Crystal & Symmetry & System & Functional & Remark & Cell volume per atom [A^3/atom] & observed \\
\hline
C3H4I2O2 & P21/c & at 1 GPa & r²SCAN+D3(BJ)-ATM & - & 15.1 & C3H4I2O2 (P21/c) at ambient pressure: volume 16.35 Å³/atom (130 K, diffraction) \\
GaCd$_2$CuS$_4$ & I-42m, No. 121 & under uniaxial strain of -1% in the [001] direction & MACE-MPA-0 (machine-learned potential) & - & 22.6 & - \\
Cr3Si-type PtMo$_3$ & - & - & HSE & - & 15.2 & volume 15.50 Å³/atom (diffraction) \\
Ru$_7$Ti & Fm-3m, No. 225 & - & PET-OMat-S (machine-learned potential) & - & 14.0 & - \\
anorpiment (arsenic(III) sulfide) & P-1, No. 2 & at 0.5 GPa & rev-vdW-DF2 & - & 23.6 & As2S3 (P-1) at ambient pressure: volume 24.42 Å³/atom (diffraction) \\
FeLaC$_2$ & Cc, No. 9 & - & LDA & doubtful & 12.8 & - \\
Ga$_2$PdCo$_2$IrMn$_2$ & P4mm, No. 99 & - & GGA-PBEsol & - & 12.8 & - \\
ScSb$_3$Se$_4$TeS & Pm, No. 6 & - & MACE-MPA-0+D3(BJ) (machine-learned potential) & - & 26.5 & - \\